Crystal & Symmetry & System & measured & Functional & Remark & Result \\
\hline
Pb$_6$S$_5$ & C2/m & -1% isotropic strain within the (001) plane & - & HISS & - & strain energy 0.916 meV atom⁻¹; direction-averaged in-plane stress σ$_{ip}$ (positive for tension) -0.530 GPa \\
lead metaniobate & C2/m & - & - & DFT (r2SCAN) & doubtful & reciprocal of the direction-averaged inverse hole effective mass 0.746 m0 \\
Cs2ScInBr6 & R-3 & - & - & DFT (PBEsol) & - & static dielectric constant ε$_0$ 13.9 \\
ordered Na$_2$Se$_{0.5}$S$_{0.5}$ & P4/mmm & - & - & DFT (PBEsol) & - & D$_{calc}$ 2.317 g/cm3; average nearest-neighbor distance ⟨d$_{NN}$⟩ 2.851 Å; mean nearest-neighbour (NN) distance of sulfur for a coordination number of 8 2.842 Å; mean nearest-neighbour (NN) distance of selenium for a coordination number of 8 2.897 Å \\
NbCoGe & P63mc & - & - & DFT (PBEsol) & - & formation enthalpy -0.51 eV atom⁻¹ \\
PdNb$_2$S$_4$Se$_2$ & C2/m & - & - & HSE06+D3(BJ) & - & average volume per atom 18.7 Å^3/atom \\
Ni$_3$Zn & Pm$\bar{3}$m & - & - & DFT (r2SCAN) & - & average DOS within approximately ±0.2 eV of the Fermi level 0.669 states/eV per atom; ⟨v$_F$⟩ 3.443 10⁵ m/s; spin polarization around the Fermi energy -59.53 %; largest single-site spin moment (m$_{max}$) 0.524 Bohr magnetons \\
SrSn$_2$S$_3$ & P$\bar{3}$m1 & - & - & DFT (PBEsol) & - & reciprocal of the direction-averaged inverse hole effective mass 0.209 m0; Voigt–Reuss–Hill shear modulus 31.58 GPa; modulus of elasticity (Hill average) 80.32 GPa; elastic stiffness coefficient c$_{11}$ 97.24 GPa; elastic stiffness coefficient c$_{12}$ 31.55 GPa \\
Li2TlGaTe4 & I-4 & - & - & r2SCAN+D4 & doubtful & conduction-band effective mass 0.49 m0 \\
ordered GaP$_{0.4}$As$_{0.4}$Sb$_{0.2}$ & R3m & - & - & hybrid DFT (HSE06) & - & average volume per atom 23.0 Å^3/atom \\
WPt$_2$Cu & P4/mmm & +0.75% isotropic strain within the (100) plane & - & PET-OMAD-S (machine-learned potential) & - & average volume per atom 14.3 Å^3/atom \\
ordered Ti$_{0.25}$Zr$_{0.75}$ & Pmm2 & - & - & DFT (r2SCAN) & - & average volume per atom 22.0 Å^3/atom \\
W2SO5 & P4mm & - & - & DFT-LDA & doubtful & conduction-band effective mass 0.26 m0 \\
ordered Mg$_{0.25}$Cd$_{0.75}$S$_{0.75}$Se$_{0.25}$ & P3m1 & +1.2% isotropic strain within the (0001) plane & - & DFT (r2SCAN) & - & average volume per atom 25.9 Å^3/atom \\
MgZn$_5$S$_5$Se & P3m1 & - & - & DFT (PBEsol) & - & lowest optical-branch frequency at the BZ center (negative for an imaginary mode) 34.38 1/cm; average ε$_∞$ 5.931; direction-averaged lattice contribution to the thermal conductivity at room temperature 12.49 W/m·K; κ$_L$ (⊥ c, 300 K) 14.69 W/m·K; mean κ$_{lat}$ of the monoisotopic crystal at room temperature 13.03 W/m·K; n$_∞$ (orientational average) 2.435 \\
Ni$_3$Sn & I4/mmm & - & Ni3Sn (P63/mmc): band gap = 0 eV (metallic, no gap) & HISS+SOC & - & computed E$_{gap}$ 0.00 eV \\